DFT results

crystal, symmetry, case, method, remark, result, lab value
Ir₄Ge₅Te₃, #1, -, "Meep, on r2SCAN", -, photomask dense-line image contrast 92.5 %; two-pitch best-focus delta of the mask 8.9 nm, -
LaGaGeH, #156, -, r²SCAN, -, V/N 18.1 A^3/atom, -
HgCdSi₂As₄, #82, -, HSEsol, -, ε_∞ 12.06; lowest Γ-point optical vibrational wavenumber 41 1/cm; maximum phonon frequency ω_max at Γ (with NAC) 413 1/cm, -
lead tin tungsten oxide (PbSnW₂O₈), #4, -, HSE06, -, theoretical E_g 4.64 eV, -
scandium aluminum germanide (Sc₃Al₈Ge), #47, -, r²SCAN, -, formation enthalpy -0.45 eV per atom, -
intermetallic MnZn₃, #62, -, r²SCAN, -, modulus of rigidity 45 GPa; Young modulus 117 GPa, -
zinc tin phosphide (Zn₁₆SnP₁₂), #15, temperature: 300, r²SCAN, -, "maximum directional lattice thermal conductivity at 300 K from the Boltzmann transport equation with r2SCAN 1.06 W/m·K; r2SCAN-BTE orientationally averaged lattice thermal conductivity at 300 K in the isotopically pure limit 0.91 W/m·K; four-phonon contribution to the total scattering rate of heat-carrying phonons at 300 K (BTE, r2SCAN) 32.6 %; phonon mean free path at 50% cumulative lattice thermal conductivity at 300 K (BTE, r2SCAN) 5.2 nm; κ_lat along the a axis at 300 K from the phonon Boltzmann equation in r2SCAN 0.98 W/m·K; BTE-calculated b-direction phonon thermal conductivity κ_ph at 300 K in r2SCAN 1.06 W/m·K", -
CrO3, Pnma, -, r2SCAN+rVV10, -, V/N 12.7 A^3/atom, CrO3 (Ama2): volume 14.71 Å³/atom (diffraction)
TlEr₂W₂O₈(AsO₄), #15, -, PBE0, without LO-TO splitting, highest optical phonon frequency at Γ 1024 1/cm, -
CaCo₂GeO₆, #12, -, HSE06, -, theoretical E_g 4.79 eV, -
silver mercury aluminum telluride (AgHg₂AlTe₄), #82, "temperature: 300, bands: hse06, carriers: electrons, doping: 19", "strained cells' levels (r2SCAN, without spin-orbit coupling)", -, deformation potential constant E_1 for electrons 5.6 eV, -
Cd₅GeAs₂S₄, #115, (001) face, r²SCAN, -, surface energy per unit area 0.56 J/m2, -
neodymium titanium oxide (Nd₄Ti₃O₁₂), #148, (0001) face, r²SCAN, -, surface energy per unit area 1.06 J/m2, -
YCrO₄F, #12, -, HSE06, -, "theoretical smallest direct band-gap energy E_g,dir 3.96 eV", -
copper beryllium oxide (Cu₂BeO₂), #139, -, r²SCAN, -, electronic dielectric permittivity ε_el (r2SCAN meta-GGA) 4.47, -
intermetallic BaMn₃, #194, -, r²SCAN, -, formation enthalpy 0.30 eV per atom, -
Rb₂BrCl₅, #11, gap: G0W0, G0W0 from r2SCAN, -, "theoretical smallest direct gap from G₀W₀, neglecting the electron–hole interaction 5.36 eV", -
ZnGaAlGeN₄, #7, (210) face, r²SCAN, -, surface energy per unit area 2.03 J/m2, -
BeHfO3, R-3c, temperature: 300, r²SCAN, -, r2SCAN BTE lattice thermal conductivity along c at 300 K 19.11 W/m·K; r2SCAN-calculated κ_ph/CLTE at T = 300 K 7.02 MW/m, -
Si₁₃As₉, #10, -, r²SCAN, -, V/N 26.0 A^3/atom, -
MoB₂O₆, #5, -, QSGW with the vertex, -, "bandgap E_g (QSGW + vertex) 8.38 eV; minimum vertical gap E_g,dir at the vertex-corrected QSGW level 8.46 eV", -
LiInSi₂N₄, #82, -, r²SCAN, -, bulk modulus B 175 GPa, -
cesium aluminate, #64, -, G0W0 with spin-orbit coupling, -, theoretical E_g 6.82 eV, -
lanthanum aluminum nitride (LaAlN₂), #152, -, HSE06, -, formation enthalpy -1.46 eV per atom, -
nickel aluminum germanide (Ni₈AlGe₃), #6, "(012) face, nonmagnetic calculation", r²SCAN, -, surface energy per unit area 1.82 J/m2, -
AgGa2Si2As5, C2, -, r²SCAN, -, theoretical density 5.02 g/cm3; formation energy with respect to competing phases 45 meV/atom; E_coh per atom 3.42 eV per atom, -
GdYO2Se, P3m1, -, r²SCAN, -, modulus of rigidity 65 GPa; Young modulus 164 GPa, -
Li₂InGa₂Ge₂As, #156, -, "Meep, on r2SCAN+rVV10 with the gap of HSE06", -, wire-grid PER at 365 nm 55.0 dB; wire-grid transmission for the passed polarisation at 365 nm 59 %, -
PbCN2, R-3m, -, optB86b-vdW, -, net magnetization 0.00 Bohr magnetons per atom, -
intermetallic ErScZr₂Ru₄, #123, (312) face, r²SCAN, -, electron work function 3.48 eV, -
TlCu3O2, C2/m, temperature: 300, HSE06, -, phonon thermal conductivity along c at 300 K from Boltzmann transport calculations with the HSE06 hybrid functional 0.30 W/m·K, -
La₂Gd₂Cu₂TiO₁₀, #14, -, "a learned potential, harmonic, on a structure that the potential relaxed and DFT didn't", -, "frequency of the softest zone-centre optic mode with a machine-learning interatomic potential (negative when imaginary) -72 1/cm; ML-potential frequency of the top Gamma-point phonon excluding the LO shift 783 1/cm; MLIP-predicted frequency of the softest cell-doubling mode (negative for an unstable mode) -71 1/cm; largest imaginary phonon frequency from a machine-learning potential (given as negative, 0 if none) -72 1/cm; highest phonon frequency from a machine-learned interatomic potential 785 1/cm", -